Calculated properties

Crystal & Space group & Case & Theory & Remark & Result & experimental value \\
\hline
Au₂SnSb & R-3m & +0.75% biaxial strain parallel to (11-20) & optB88-vdW & - & atomic volume 24.8 Å³ per atom & - \\
HgSe & C2 & - & r²SCAN+D3(BJ) & - & atomic volume 26.4 Å³ per atom & HgSe (F-43m): volume = 28.07 Å³/atom (diffraction) \\
stannite Cu₂CdGeSe₄ & I-42m & -3.6% biaxial strain parallel to (001) & r²SCAN+rVV10 & - & energy relative to the unstrained structure 14.07 meV atom⁻¹; mean in-plane stress σ∥ (positive = tensile) -2.827 GPa & - \\
tetragonal SrTiO₃ & - & +2.4% [110]/[001] shear strain & HSE & without LO-TO splitting & highest-frequency Γ mode without LO–TO splitting 853 cm-1 & unstrained SrTiO3 (cubic perovskite, Pm-3m): highest zone-centre phonon = 546 cm⁻¹ (earlier experimental reports) \\
GaAlAsSb & P3m1 & - & PET-MAD-S 1.6 (machine-learned potential) & - & elastic tensor component C44 31.49 GPa; Poisson's ratio νH in the Hill approximation 0.251; HV (empirical estimate) 5.247 GPa; polycrystalline longitudinal sound velocity 4.719 km/s; isotropic aggregate VS 2.720 km/s; Debye temperature (elastic) 303.8 K & - \\
ZnCuAl & Ama2 & - & HSE & - & calculated bandgap energy 0.00 eV & - \\
Ag₂Cu₂TiTe₄ & I-42m & +1.5% biaxial (001) strain at constant perpendicular cell length & HSE & - & calculated bandgap energy 1.65 eV & - \\
PdPtNi2 & P4/mmm & - & HSE & without LO-TO splitting & highest-frequency Γ mode without LO–TO splitting 238 cm-1 & - \\
In₆AlAsSb₆ & Imm2 & - & r²SCAN & - & formation energy per atom -0.25 eV atom⁻¹ & - \\
SrCaZnTeO₆ & Cm & - & HLE16 & - & mean high-frequency relative permittivity 3.611; long-wavelength index of refraction (isotropic average) 1.900 & - \\
VCo5 & Cmmm & - & r²SCAN & doubtful & atomic volume 11.0 Å³ per atom & - \\
HgB2C8N8 & P-3m1 & - & r²SCAN+D3(BJ) & - & lowest zone-centre optic mode frequency (negative when imaginary) 16.66 cm-1 & - \\
BaNiBiO₆ & P312 & - & HSE & doubtful: the run may have ended in a false, metastable or unconverged electronic or spin state; without LO-TO splitting & highest-frequency Γ mode without LO–TO splitting 739 cm-1 & - \\
ZnHfO₃ & R-3 & - & PBEsol0 & - & atomic volume 11.3 Å³ per atom & - \\
RuGa₂ & Fddd & -1% biaxial strain parallel to (100) & HSE & - & calculated bandgap energy 0.66 eV & unstrained RuGa2 (Fddd): band gap = 0.36 eV (polycrystal, 95% dense, Arrhenius fit of resistivity above 500 K) \\
W2Mo2Te5Se3 & Pm & - & r²SCAN+SOC & doubtful: it includes the strain energy of another functional's geometry & formation energy per atom -0.33 eV atom⁻¹ & - \\
KNa₂AuS₂ & Pnnm & - & GGA-PBEsol & - & compression modulus 15 GPa & - \\
Na2TiF6 & P-31m & - & GGA-PBEsol & - & compression modulus 44 GPa & - \\
SrLa₂S₂H₄ & I4/mmm & - & M06-2X & - & calculated lowest direct band-gap energy E_dir 4.986 eV & - \\
Cu₂HgGeS₂Se₂ & C2 & - & r²SCAN & - & formation energy per atom -0.35 eV atom⁻¹ & - \\
HfIr₂ & Cmmm & - & MACE-MPA-0 (machine-learned potential) & without LO-TO splitting & highest-frequency Γ mode without LO–TO splitting 161 cm-1 & - \\
ordered GaP₀.₂₅As₀.₇₅ & Amm2 & - & HSEsol & - & calculated bandgap energy 1.57 eV & GaP0.25As0.75 (alloy, F-43m): band gap = 1.72 eV (film, photoluminescence) \\
Na₄Hg₄Te₃Se & Cm & - & GGA-PBEsol & - & harmonic mean of the directional hole effective masses 0.428 m0; highest zone-center phonon frequency of the computed cell 214.6 cm-1; ΔH_mix relative to NaHgSe (C2/m) and NaHgTe (C2/m) 1.253 meV atom⁻¹ & - \\
GaMoO₄F & P4/nmm & under an applied pressure of 12 GPa & HSE12s & - & lowest zone-centre optic mode frequency (negative when imaginary) -141.6 cm-1 & - \\
GaAlO3 & R3c & - & GGA-PBEsol & - & atomic volume 9.1 Å³ per atom & - \\
Pt₂CuAl₂ & P3m1 & - & LDA & - & calculated bandgap energy 0.00 eV & - \\
alpha-Pt₂Si & - & - & LAK & - & calculated bandgap energy 0.00 eV & - \\
MoN & P63/mmc & - & MS-PBEl & - & atomic volume 10.0 Å³ per atom & MoN (P63mc): volume = 10.01 Å³/atom (diffraction) \\
PbZn₃Se₂Te₂ & Pm & - & HSE & without LO-TO splitting & highest-frequency Γ mode without LO–TO splitting 219 cm-1 & - \\
ordered Sc₀.₂₅Al₀.₇₅N & Amm2 & - & r²SCAN & - & atomic volume 11.4 Å³ per atom & - \\
Mg₂Be₃STe₄ & R3m & - & PET-OMat-S (machine-learned potential) & - & formation energy per atom -0.53 eV atom⁻¹ & - \\
InCu3O2 & R-3m & - & GGA-PBEsol & without LO-TO splitting & highest-frequency Γ mode without LO–TO splitting 610 cm-1 & - \\